Computed values

Q: What does DFT-PBEsol give for inverse perovskite lithium barium fluoride (+3% [001] uniaxial strain)?
A: The strain energy per atom is 3.367 meV/atom and the uniaxial stress (tension positive) is 3.251 GPa.

Q: What does GW (G₀W₀@PBEsol) give for cubic Ga₃AlSb₄ (space group P4̄3m)?
A: The calculated direct band gap is 0.941 eV.

Task: estimate the revPBE result for hexagonal HfWAlC (space group P6̄m2).
Answer: calculated energy gap 0.0 eV

Q: What does DFT-PBEsol give for B1 strontium oxide?
A: The a-axis lattice constant is 5.123 Å, the calculated density is 5.119 g/cm³, the mean nearest-neighbour distance is 2.561 Å, the shortest O–X distance (X in the first shell) is 2.561 Å and the maximum first-shell bond length around oxygen is 2.561 Å.
Measurements on it find a = 5.16 Å (cubic) and a density of 5.009 g/cm³ (298 K).

Q: What does DFT-PBE give for rhombohedral HfMg₂B₆ (space group R3̄m)?
A: The ΔEf is -0.4 eV per atom.

Task: estimate the DFT-PBEsol result for half-Heusler YNiSb (+1.5% [001] uniaxial strain).
Answer: atomic volume 21 Å³/atom
Measurements on unstrained YNiSb (F-43m) find a volume of 20.96 Å³/atom (diffraction).

Task: estimate the HSE06@PBE result for zinc-blende CdS (space group F-43m) (-3.6% biaxial strain in the (001) plane, other dimensions held).
Answer: calculated direct band gap 2.160 eV
As measured, unstrained CdS (sphalerite, F-43m) has a band gap of 2.42 eV (298 K).

Task: estimate the DFT-PBEsol result for rock salt barium sulfide (space group Fm3̄m) ((111) biaxial strain, ε = -1.5%).
Answer: B0 50 GPa
As measured, unstrained BaS (Fm-3m) has a bulk modulus of 55.6 GPa.

Task: estimate the DFT-PBEsol result for inverse perovskite Sc₃InN.
Answer: electron-phonon resistivity at 300 K 20 uOhm cm

Q: What does DFT-PBEsol give for rutile germanium dioxide (space group P4₂/mnm)?
A: The G_VRH is 133.4 GPa, the polycrystalline Young's modulus (Hill) is 335.4 GPa, the elastic tensor component C11 is 296.0 GPa, the elastic tensor component C12 is 172.1 GPa and the elastic tensor component C13 is 166.8 GPa.
Experiment gives GeO2 (P42/mnm) a shear modulus of 150.8 GPa (rutile structure, 298 K, isotropic average), a Young's modulus of 378 GPa (tetragonal, isotropic average), a C11 of 337.2 GPa (single crystal, ultrasonics), a C12 of 188.2 GPa (rutile structure, 298 K) and a C13 of 187.4 GPa (single crystal, ultrasonics).

Q: What does DFT-PBE give for zinc blende gallium phosphide (pressure: 0.5 GPa)?
A: The calculated energy gap is 1.6 eV.
As measured, GaP (zinc blende, F-43m) at ambient pressure has a band gap of 2.34 eV (10 K).

Q: What does PET-OMAD-S (machine-learned potential) give for CsCl-type ruthenium monosilicide (remark: without LO-TO splitting)?
A: The highest phonon wavenumber at q = 0 (without LO–TO splitting) is 241 1/cm.

Q: What does WC give for cubic HfNiGe (space group F4̄3m) ((001) biaxial strain, ε = -2.4%)?
A: The calculated energy gap is 0.5 eV.

Q: What does DFT-PBEsol give for rock salt titanium nitride (space group Fm3̄m)?
A: The density of states N(E) averaged over approximately EF ± 0.2 eV is 0.404 states/eV per atom, the mean Fermi velocity ⟨vF⟩ is 7.307 10⁵ m/s, the free-carrier plasma energy averaged over all directions is 7.913 eV and the (ρλ)_avg over directions is 5.961 10⁻¹⁶ Ω m².
When it is measured, the plasma energy is 7 eV.

Task: estimate the DFT-PBEsol result for InF3 (space group R-3c).
Answer: calculated density 4.750 g/cm³, mean nearest-neighbour distance 2.084 Å and ⟨d⟩ from the In site to its 6 NNs 2.084 Å
Measurements on it find a density of 4.39 g/cm³ (hexagonal, 298 K).

Q: What does EAM (force field) give for NiAgCu2 (space group I4/mmm)?
A: The lowest optical phonon frequency at Γ (imaginary shown as negative) is 139.7 1/cm.